DFT results

Nb2Fe3Al [No. 194]
functional: r2SCAN meta-GGA
isotropic aggregate VS: 3.694 km/s
ΘD (elastic): 509.5 K

InGa2AsSb2 [No. 8], (010) surface plane, slab thickness = 6.5 Å
functional: HSEsol
ionization energy: 5.07 eV

YZn4Ga2 [No. 65], (110) surface plane, slab thickness = 11.6 Å
functional: r2SCAN meta-GGA
average nearest-neighbour interatomic distance: 2.578 Å
film thickness (nucleus to nucleus): 10.99 Å
minimum interatomic distance: 2.442 Å

Ca2YGa6 [P6/mmm], (10-10) surface, 6.3 Å film
functional: HSE06 hybrid DFT
remark: doubtful: it includes the strain energy of another functional's geometry
surface energy per unit area: 0.98 J/m2

SnCl2 [C2/m], sheet, 1 layer
functional: rVV10
directional harmonic mean hole mass ⟨1/mh*⟩⁻¹: 2.556 m₀

Au6AgSn [P-6m2]
functional: HISS
density of states within about 0.4 eV of the Fermi energy: 0.216 states/eV per atom

ordered RhCoHgAl0.75Ga0.25 [No. 215]
functional: DFT (PBEsol)
crystal density: 11.63 g cm⁻³
average nearest-neighbour interatomic distance: 2.645 Å
lattice parameter a: 6.114 Å
mean interatomic distance between aluminum and its 8 nearest neighbouring atoms: 2.648 Å
mean interatomic distance between gallium and its 8 nearest neighbouring atoms: 2.645 Å

delafossite CuScO2 [No. 166]
functional: MACE-MPA-0 (machine-learned potential)
average volume per atom: 13.1 Å³/atom
experimental value: volume = 12.75 Å³/atom (diffraction)

Bi3SbTe2 [No. 15]
functional: DFT (PBEsol)
E_form: -0.06 eV/atom

W [Pm-3n], Li substituting for W (12-fold site), 1 in 32
functional: MACE-MPA-0 (machine-learned potential)
energy of substitution: 1.50 eV

Li4CuCl5 [No. 160], neutral vacancy on the Cl sublattice (site 4 of 5), cell size N_atoms = 40
functional: SCAN
net μ_spin per cell: 1 μB
maximum atom-resolved spin moment: 0.031 μB

CoS [P-3m1]
functional: r2SCAN meta-GGA
density of states within about 0.4 eV of the Fermi energy: 0.612 states/eV per atom

W3Ge [No. 223]
functional: rev-vdW-DF2
density of states within about 0.4 eV of the Fermi energy: 0.463 states/eV per atom

Sc3ZrO [No. 8], neutral vacancy on the O sublattice (next to 5 Sc and 1 Zr), 30-atom supercell, referenced to the pure elements
functional: DFT (PBEsol)
ΔEf: 5.99 eV

RuRh2NiAl4 [P4mm]
functional: HSE06 hybrid DFT
density of states within about 0.4 eV of the Fermi energy: 0.189 states/eV per atom

La2Au4AgGa3 [No. 21], substitutional In impurity at the Au site (site 2 of 3), 1-in-12 replacement
functional: DFT (PBEsol)
density of states within about 0.4 eV of the Fermi energy: 0.559 states/eV per atom

luzonite (Cu3AsS4), substitutional Ag impurity at the As site, 1-in-4 replacement
functional: rev-vdW-DF2
density of states within about 0.4 eV of the Fermi energy: 0.455 states/eV per atom

NiAuZn6 [No. 123], neutral vacancy on the Au sublattice, cell size N_atoms = 32
functional: HISS
density of states within about 0.4 eV of the Fermi energy: 0.229 states/eV per atom

Ge2SnTe4 [No. 2], substitutional Bi impurity at the Ge site, 1-in-10 replacement
functional: HSE06 hybrid DFT
remark: doubtful: it includes the strain energy of another functional's geometry
energy of substitution: -0.35 eV

GaAlNP [No. 156], (11-20) surface plane, slab thickness = 5.2 Å
functional: PBEsol+D3(BJ)
ionization energy: 5.44 eV

MgCd2Se3 [No. 164], (10-10) surface plane, slab thickness = 10.3 Å
functional: PET-OMAD-S (machine-learned potential)
surface energy per unit area: 0.71 J/m2

La3N2S [No. 164], neutral vacancy on the S sublattice, cell size N_atoms = 24
functional: HSE12s
density of states within about 0.4 eV of the Fermi energy: 0.312 states/eV per atom

Ca3Ni8In [No. 160], substitutional Mn impurity at the Ni site (site 3 of 4), 12.5% Mn-doped
functional: r2SCAN meta-GGA
density of states within about 0.4 eV of the Fermi energy: 0.647 states/eV per atom
near-EF spin polarization: -19.28 %
net μ_spin per cell: 4.808 μB
maximum atom-resolved spin moment: 3.659 μB

Cs2MgI4 [I4/mmm], neutral I vacancy (next to 2 Mg), 35-atom cell, from the pure elements
functional: DFT (PBEsol)
ΔEf: 3.19 eV

MgZn3Se3Te [R3m]
functional: r2SCAN meta-GGA
lattice parameter a: 4.139 Å
lattice parameter c: 40.64 Å

BaSn2O3 [No. 74], (001) surface plane, slab thickness = 10.3 Å
functional: HSE06 hybrid DFT
CBM depth below vacuum: 2.94 eV

La2PuB6C3 [No. 166]
functional: PET-OMat-S (machine-learned potential)
remark: not the ground state
E_form: -0.42 eV/atom

Zr3AuC [Cmcm], neutral Au-on-Zr antisite (14-fold site), 30-atom cell
functional: HSE06 hybrid DFT
density of states within about 0.4 eV of the Fermi energy: 0.498 states/eV per atom

Ca3VN3 [No. 63], (001) surface plane, slab thickness = 12.5 Å
functional: HSE06 hybrid DFT
CBM depth below vacuum: 2.34 eV

Ca3MgTi4O12 [No. 6]
functional: BEEF-vdW
remark: doubtful: the cell and its end members may not have kept one structure
energy relative to the composition-weighted average of CaTiO3 and MgTiO3 in their Pnma forms: 9.436 meV/atom

NpPd2Ge2 [No. 139], (100) surface plane, slab thickness = 8.2 Å
functional: r2SCAN meta-GGA
workfunction: 4.09 eV

HfVS2Se2 [Cm]
functional: HSEsol
magnetic moment: 0.19 Bohr magnetons per atom